Simulation summary

GLLB-SC gives HfSiC2 in P3m1, trigonal a computed direct band gap of 2.227 eV.
MS2 predicts that TaNbO5 in P2/m has a computed direct band gap of 1.929 eV.
PBE predicts that Ge3HfF10 in Pmmm, orthorhombic has a computed direct band gap of 3.069 eV.
GW (G₀W₀@PBE) gives B2PAs in P-4m2 a computed direct band gap of 1.927 eV.
PBE predicts that Ga2Sc3YN6 in P3m1, trigonal has a computed direct band gap of 0.863 eV.
SCAN gives PbFCl in P63/mmc, hexagonal (+1% axial strain along [0001] at fixed cross-section) a computed direct band gap of 3.775 eV. Measurements on unstrained PbFCl (P4/nmm) find an optical gap of 4.59 eV (single crystal, transmission edge).
HSE06@PBE gives Pb6SeTe5 in C2/m (+2.4% biaxial strain in the (100) plane) a computed direct band gap of 1.094 eV.
GW (G₀W₀@PBE) predicts that 4H-SiC ([1-100] axis strained uniaxially by +2.4%) has a computed direct band gap of 4.170 eV. In experiments on unstrained SiC (cubic, F-43m), the smallest direct gap is 6.0 eV (300 K).
LDA gives PtZrS4 in P2/m, monoclinic ([001] axis strained uniaxially by +3%) a computed direct band gap of 0.708 eV.
HSE06@PBE gives ordered Al0.5Ga0.5As in P-4m2, tetragonal (at the lattice parameters of AlGaP2) a computed direct band gap of 1.987 eV.
HSE06@PBE gives Sn2GeSi3N8 in Pm, monoclinic ((001) biaxial strain, ε = +0.75%) a computed direct band gap of 3.293 eV.
HSE06@PBE gives BiSbSeTe2 in R3m, rhombohedral (1.5 GPa) (remark: doubtful: the gap is so narrow that the bands may be crossed or inverted) a computed direct band gap of 0.030 eV.
HSE06 predicts that CdHgS2 in R3m has a computed direct band gap of 1.174 eV.
r2SCAN gives enargite-type Cu3PSe4 a computed direct band gap of 0.360 eV. As measured, it has an optical gap of 1.4 eV (at room temperature, by diffuse reflectance, on a powder).
PBE0@PBE predicts that YBi2O4Cl in P4/mmm (+0.75% biaxial strain in the (110) plane) has a computed direct band gap of 3.469 eV.
PBE predicts that AlGaO3 in Cm, monoclinic has a computed direct band gap of 3.283 eV. Measurements on AlGaO3 (alloy, R-3c) find a band gap of 6.45 eV (film, XPS energy-loss onset).
LDA predicts that Ti2N2ClBr in Pmm2, orthorhombic (under biaxial strain of +1.5% in the (001) plane, other dimensions fixed) has a computed direct band gap of 0.441 eV.
HSE06@PBE gives GaBP2 in R3m, rhombohedral ((0001) biaxial strain, ε = -2%) a computed direct band gap of 2.190 eV.
HSE06 predicts that ordered InAs0.8Sb0.2 in I-4m2, tetragonal has a computed direct band gap of 0.313 eV.
revTPSS predicts that BaSrZr2O6 in Pmm2 has a computed direct band gap of 3.624 eV.
GW (G₀W₀@LDA) predicts that wurtzite InP ([0001] axis strained uniaxially by +2.4%) has a computed direct band gap of 1.074 eV. In the lab, InP (P63mc) shows a band gap of 1.42 eV (nanostructure, 300 K, photoluminescence).
HSE06+D3(BJ) gives CdSiN2 in P3m1, trigonal (10 GPa) a computed direct band gap of 0.688 eV.
GW (G₀W₀@PBE) gives wurtzite BeSe in P63mc a computed direct band gap of 5.291 eV. Experimentally, BeSe (zincblende, F-43m) has a smallest direct gap of 5.5 eV (direct gap at zone centre).
GW (G₀W₀@PBE) predicts that ordered In0.5Ga0.5N in P3m1, trigonal (6 GPa) has a computed direct band gap of 0.898 eV. Measurements on In0.5Ga0.5N (alloy, wurtzite, P63mc) find a band gap of 1.75 eV (film, 295 K, optical absorption).